First-principles data

formula; symmetry; system; functional; remark; result; measured
La4TlCoO8; Cmmm; -; PBE+U; -; largest on-site spin moment 2.460 μB; -
PbFe₂BaO₆; #123; -; HSE03; -; largest on-site spin moment 3.684 μB; -
NbHfEuKO₆; #216; -; DFT-HSE06; -; largest on-site spin moment 6.882 μB; -
V₂CaPbO₆; #123; -; DFT-PBE; doubtful; largest on-site spin moment 0.356 μB; -
NbCrN₂; #123; -; DFT-HSE06; -; largest on-site spin moment 2.637 μB; -
ZnMnOS; #156; -2.25% uniaxial strain along [0001]; DFT-PBE; -; "largest on-site spin moment 4.422 μB; strain energy per atom 2.793 meV/atom; uniaxial tensile stress (negative in compression) -2.243 GPa"; -
NiNd₂O₄; #139; -; DFT-PBE; not the ground state; largest on-site spin moment 2.970 μB; NiNd2O4 (P42/ncm): ordered moment = 3.2 μB (for Nd, at 1.5 K, by neutron diffraction, on a polycrystal)
RbFeAsO4; Pna21; -; DFT-r2SCAN; -; largest on-site spin moment 3.590 μB; -
VTiO₄; #11; -2% uniaxial strain along [010]; DFT-PBEsol; -; "largest on-site spin moment 0.649 μB; strain energy per atom 1.596 meV/atom; uniaxial tensile stress (negative in compression) -1.465 GPa"; -
Li2CdV2O7; I4/mmm; -; PBE+U; -; largest on-site spin moment 0.000 μB; -
V₃Fe₂Ba₅O₁₄; #164; -; DFT-r2SCAN; -; largest on-site spin moment 3.850 μB; -
Fe₂Cr₂Bi₂O₉; #14; -; PBE+U; -; largest on-site spin moment 4.200 μB; -
Pr₂O₃; #164; -; MS2; -; largest on-site spin moment 1.886 μB; -
NiSnO3; R-3; -; DFT-r2SCAN; -; largest on-site spin moment 1.681 μB; -
FeZnKF₆; #74; -; DFT-r2SCAN; -; largest on-site spin moment 4.270 μB; -
MnCr₄O₁₀; #12; -; PBE+U; -; largest on-site spin moment 3.520 μB; -
Mn₂Ni₂MgO₈; #64; -; PBE+U; -; largest on-site spin moment 1.860 μB; -
Ti₃NbO₈; #12; -; DFT-PBE; -; largest on-site spin moment 0.124 μB; -
Sn₂Pd₂Eu; #129; +0.75% biaxial strain in the (100) plane; DFT-PBEsol; -; "largest on-site spin moment 6.520 μB; strain energy per atom 0.858 meV/atom; mean biaxial stress (tension positive) 0.829 GPa"; -
spinel Cr₂ZnSe₄; -; -; DFT-PBE; -; largest on-site spin moment 3.273 μB; ordered moment = 3 μB (for Cr, 4.2 K)
Ru3HgC; Pm-3m; -3% uniaxial strain along [110]; DFT-PBEsol; doubtful; "largest on-site spin moment 0.001 μB; spin polarisation in the vicinity of the Fermi level -4.96 %"; -
Ni₈Ta₆Be₁₅; #225; -; DFT-PBE; -; largest on-site spin moment 0.000 μB; -
Ni₆Co₆LaB₆; #166; -; DFT-PBE; -; largest on-site spin moment 0.150 μB; -
CrBaO₂; #123; -; DFT-PBEsol; -; largest on-site spin moment 3.018 μB; -
Ag5CrF8; R-3m; -; DFT-r2SCAN; -; largest on-site spin moment 2.880 μB; -
HgMnSe₂; #8; -; PBE0; -; largest on-site spin moment 4.383 μB; -
Na2Ni2F7; Imma; -; PBE+U; -; largest on-site spin moment 2.320 μB; -
V₃FeO₆F₂; #38; -; DFT-r2SCAN; -; largest on-site spin moment 4.120 μB; -
AlFeBi₂O₆; #146; -2% biaxial strain in the (0001) plane; DFT-PBEsol; not the ground state; "largest on-site spin moment 3.923 μB; mean biaxial stress (tension positive) -7.154 GPa"; -
CdMnTi2O6; R-3; R-3 order with 0% unlike pairs; DFT-PBE; not the ground state; "largest on-site spin moment 3.978 μB; total energy with respect to the R3-ordered phase 0.133 meV/atom"; -
Ta₂Zn₂Ni₂O₉; #165; -; PBE+U; -; largest on-site spin moment 1.790 μB; -
Na2MnTiF8; I-4; -; PBE+U; -; largest on-site spin moment 4.650 μB; -